Crystal  Symmetry  Functional  Remark  B/G  Speed of longitudinal sound waves [km/s]  Transverse acoustic velocity [km/s]  Average speed of sound [km/s]  Debye temperature [K]  Theoretical minimum κ_L [W m-1 K-1]  expt.
Ba2CuGe  R3m  r2SCAN+rVV10  metallic, and in good metals electrons carry most of the heat  2.26  2.35  1.24  1.38  123  0.24  -
AuCu3Pd12  P4/mmm  DFT (r2SCAN)  metallic, and in good metals electrons carry most of the heat  3.57  4.54  2.05  2.31  282  0.81  -
CrSbO5  C2/c  r2SCAN+U  -  2.07  5.07  2.75  3.07  381  1.0  -
Au5InSc6  Immm  DFT (r2SCAN)  metallic, and in good metals electrons carry most of the heat  2.91  4.05  1.97  2.21  243  0.61  -
InRh3Se2Sn  R-3m  DFT (r2SCAN)  -  2.03  4.55  2.48  2.77  310  0.75  -
CuGe2P3  Imm2  DFT (r2SCAN)  -  1.55  6.20  3.65  4.05  451  1.1  CuGe2P3 (alloy, F-43m): Debye temperature = 429 K (from elastic constants, quoted from the elastic-constant study of Tu Hailing et al.)
Cd2MgO3  P-3m1  DFT (r2SCAN)  -  2.28  5.87  3.09  3.46  452  1.3  -
As4PS3Y8  R-3m  DFT (r2SCAN)  metallic, and in good metals electrons carry most of the heat  1.46  5.74  3.44  3.80  397  0.86  -
GeO2  Pna21  DFT (r2SCAN)  -  0.98  3.64  2.39  2.62  313  0.76  GeO2 (amorphous): longitudinal speed of sound = 3.61 km/s (290 K), transverse speed of sound = 2.21 km/s (290 K); GeO2 (tetragonal, P42/mnm): Debye temperature = 870 K
In5KS8  C2/m  DFT (r2SCAN)  -  2.30  3.99  2.09  2.34  242  0.55  -
PbSe  P63mc  r2SCAN+rVV10  -  1.75  2.78  1.58  1.76  169  0.35  PbSe (Fm-3m): longitudinal speed of sound = 3200 m/s (300 K, ultrasonic pulse-echo), transverse speed of sound = 1750 m/s, or 1.75 km/s (300 K, ultrasonic pulse-echo), mean speed of sound = 1.805 km/s (polycrystal, 295 K, ultrasonic pulse-echo); PbSe (rock salt, Fm-3m): Debye temperature = 153 K (ceramic, calorimetric, low-temperature heat capacity)
Ni9Zn2Ga  P4/mmm  DFT (r2SCAN)  metallic, and in good metals electrons carry most of the heat  2.43  5.77  2.98  3.33  446  1.3  -
Ca2GeP3Rh4  P-4m2  DFT (r2SCAN)  metallic, and in good metals electrons carry most of the heat  2.67  5.73  2.87  3.22  377  0.99  -
Sr2P3  P21/c  r2SCAN+rVV10  -  1.62  4.86  2.83  3.14  322  0.69  -
Au6CrPd2  C2/m  DFT (r2SCAN)  metallic, and in good metals electrons carry most of the heat  4.31  3.54  1.49  1.69  197  0.56  -
As2AuCa2Cu  P-6m2  DFT (r2SCAN)  metallic, and in good metals electrons carry most of the heat  1.80  4.34  2.45  2.73  293  0.67  -